Calculated properties

Task: estimate the DFT (r2SCAN) result for tetragonal CuNi4LiSi2 [P4/mmm, No. 123].
Answer: modulus of rigidity 55 GPa and E-modulus 151 GPa

Task: estimate the DFT (r2SCAN) result for orthorhombic PbAlPdBa5 [Fmmm, No. 69].
Answer: magnetic moment per atom 0.00 μB/atom

Q: What does r2SCAN+U+rVV10 give for NaAgMnCl4 [P2/m] (remark: the magnetic order is undecided)?
A: The magnetic moment per atom is 0.00 μB/atom.

Task: estimate the r2SCAN+rVV10 result for rhombohedral Pb2TeSe [R-3m, No. 166].
Answer: modulus of rigidity 29 GPa and E-modulus 72 GPa

Q: What does DFT (r2SCAN) give for rhombohedral MgNaCl3 [R-3, No. 148]?
A: The modulus of rigidity is 15 GPa and the E-modulus is 39 GPa.

Q: What does a fit to the RPA's screening (on r2SCAN's bands) give for hexagonal ScHCl2 [P6_3/mmc, No. 194]?
A: The inverse screening length μ is 1.34 Å⁻¹.

Task: estimate the hybrid DFT (HSE06) result for monoclinic Fe3Ni6Si3O16 [C2, No. 5].
Answer: largest local moment 3.76 μ_B, volume magnetization μ_0M 0.69 T and E(lowest non-FM order) − E(FM) -57 meV per magnetic atom

Task: estimate the DFT (r2SCAN) result for orthorhombic BeMgO2 [Pna2_1, No. 33].
Answer: theoretical density 3.00 g/cm^3, energy above the convex hull of competing phases 103 meV per atom and cohesive energy 5.67 eV/atom

Task: estimate the DFT-PBE result for rhombohedral cesium hexachloroniobate(V) [R-3, No. 148].
Answer: theoretical density 2.54 g/cm^3, energy above the convex hull of competing phases 10 meV per atom and cohesive energy 3.59 eV/atom

Task: estimate the DFT (r2SCAN) result for monoclinic V2HfN3 [P2/c, No. 13].
Answer: volume 10.1 Å^3/atom

Q: What does hybrid DFT (HSE06) give for K2(ClO2)(ClO4) [P21/m]?
A: The computed energy gap is 5.04 eV.

Q: What does r2SCAN+U give for triclinic Ti3Fe4NiO12 [P-1, No. 2] (remark: the magnetic order is undecided)?
A: The magnetic moment per atom is 0.00 μB/atom.

Task: estimate the DFT-PBE result for tetragonal beryllium diphosphide [I4_1/amd, No. 141].
Answer: enthalpy of formation -0.30 eV/atom

Task: estimate the r2SCAN+rVV10 result for rhombohedral MnCdS2 [R3m, No. 160].
Answer: theoretical density 4.16 g/cm^3, energy above the convex hull of competing phases 21 meV per atom and cohesive energy 3.66 eV/atom

Q: What does hybrid DFT (HSE06) give for orthorhombic lithium iron nitride [Ibam, No. 72]?
A: The computed min. direct gap is 3.38 eV and the theoretical density is 3.11 g/cm^3.

Task: estimate the DFT (r2SCAN) result for double perovskite IrSm2LiO6.
Answer: volume 11.8 Å^3/atom
Measurements on it find a volume of 11.79 Å³/atom (diffraction).

Task: estimate the DD-RSH-CAM with spin-orbit coupling result for monoclinic CdBi2S4 [C2/m, No. 12].
Answer: computed excess of the smallest direct bandgap over the fundamental bandgap at the DD-RSH-CAM level 0.17 eV

Task: estimate the DFT (r2SCAN) result for orthorhombic Ba2SeI2 [Pnma, No. 62].
Answer: theoretical density 4.94 g/cm^3, energy above the convex hull of competing phases 20 meV per atom and cohesive energy 4.01 eV/atom

Q: What does PBE+U give for orthorhombic VCsO2 [Pnma, No. 62]?
A: The magnetic moment per atom is 0.00 μB/atom.

Task: estimate the DFT (r2SCAN) result for tetragonal TlHg3Ba [I-4m2, No. 119].
Answer: theoretical density 10.43 g/cm^3, cohesive energy 1.49 eV/atom and Fermi-level density of states 0.50 per eV per atom

Q: What does hybrid DFT (HSE06) give for monoclinic zirconium tetrafluoride [P2_1/c, No. 14]?
A: The computed energy gap is 7.85 eV.

Q: What does r2SCAN+rVV10 give for cubic BiXeBr3 [Fd-3m, No. 227]?
A: The computed energy gap is 1.80 eV.

Q: What does PBEsol, at 300 K with vibrations give for beta-tantalum oxynitride [P2_1/c, No. 14]?
A: The atomic volume at room temperature with phonon contributions (PBEsol) is 10.65 Å^3/atom.
In experiments on it, the volume is 10.76 Å³/atom (diffraction).

Task: estimate the DFT (r2SCAN) result for PtAuF6 [Cmcm].
Answer: volume 14.6 Å^3/atom

Q: What does the RPA on formation and cohesion (on PBEsol's orbitals) give for hexagonal BiBaLi [P6_3/mmc, No. 194]?
A: The RPA-calculated E_form is -1.00 eV/atom and the RPA atomization energy per atom is 2.92 eV/atom.

Task: estimate the r2SCAN+rVV10 result for tetragonal Zn2Mn2RbAs3 [P-4m2, No. 115].
Answer: enthalpy of formation -0.47 eV/atom

Task: estimate the hybrid DFT (HSE06) result for orthorhombic LuSeCl [Pmmn, No. 59].
Answer: computed min. direct gap 3.14 eV

Task: estimate the r2SCAN+rVV10 result for cubic Cs6OI2 [Fm-3m, No. 225].
Answer: enthalpy of formation -1.10 eV/atom

Q: What does DFT-PBE give for NaEuAsS4 [Ama2]?
A: The volume is 24.5 Å^3/atom.
In the lab, it shows a volume of 24.06 Å³/atom (100 K, diffraction).

Q: What does hybrid DFT (HSE06) give for trigonal Ag2TlCsTe2 [P-3m1, No. 164]?
A: The computed energy gap is 1.16 eV.

Task: estimate the hybrid DFT (HSE06) result for zinc-blende ZnO.
Answer: computed energy gap 2.41 eV
In the lab, it shows a band gap of 3.27 eV (zinc blende).

Q: What does r2SCAN+rVV10 give for orthorhombic PdCa2Sb [Cmcm, No. 63] (no spin)?
A: The volume is 29.8 Å^3/atom.